Simulation summary

CoIrTa in P6_3/mmc by LDA -> density of electronic states g(E) within roughly 0.4 eV on either side of the Fermi level 0.653 states/eV per atom
Ba2Cd in I4/mmm, In substituting for Cd, 1 in 9 by HSE06 -> substitutional energy -0.41 eV
RhCs4O4 in C2/m, nitrogen-for-oxygen substitution (NO), substitution level 1/16 by HSE12 -> calculated largest energy gap near the Fermi level 2.168 eV, calculated gap between the highest occupied and lowest unoccupied levels 2.168 eV, total spin moment ms of the cell 9 Bohr magnetons, maximum local spin moment 1.755 Bohr magnetons
Ga2Te5 in Cmc21 by MVS -> calculated Eg^dir 1.408 eV [experimental value: Ga2Te5 (I4/m): smallest direct gap 1.36 eV (film, optical absorption corrected for scattering)]
Zn2PtBa2 in C2/m, palladium-for-platinum substitution (PdPt), substitution level 1/6 by r²SCAN -> a-axis lattice constant 12.13 Å, cell length b 4.378 Å, c-axis lattice parameter 12.29 Å, mean distance between the dopant and its 3 nearest neighbours 2.592 Å, ΔV_atom/V_atom 0.203 %
ZnIr2Hf in Fm-3m, gallium-for-zinc substitution (GaZn), substitution level 1/8 by rev-vdW-DF2 (remark: doubtful: it includes the strain energy of another functional's geometry) -> substitutional energy -0.01 eV
Ni12PdCoPt2 in Fmm2 by PET-OMat-S (machine-learned potential) -> aggregate shear-wave velocity VS 2.534 km s⁻¹, elastic Debye temperature θD 372.2 K
ordered W3Se1.5S0.5 in Amm2 by OFR2 -> density of electronic states g(E) within roughly 0.4 eV on either side of the Fermi level 0.794 states/eV per atom
Ni2PdPtSi2 in P4mm, neutral nickel antisite on the platinum site (NiPt), calculated in a cell of 24 atoms by HSE06 -> density of electronic states g(E) within roughly 0.4 eV on either side of the Fermi level 0.129 states/eV per atom
Sr3SSe2 in P-3m1 by r2SCAN+D3(BJ)-ATM -> CBM effective mass 0.40 mₑ
HfYBa2O6 in Fm-3m, neutral yttrium antisite on the barium site (YBa), calculated in a cell of 40 atoms by rVV10 -> density of electronic states g(E) within roughly 0.4 eV on either side of the Fermi level 0.706 states/eV per atom
Si3GeSn2 in P3m1, neutral Si vacancy (site 6 of 6), 36-atom cell, from the pure elements by PBEsol (remark: doubtful: a label or description may not fit the structure that was computed) -> defect formation enthalpy ΔHf 1.06 eV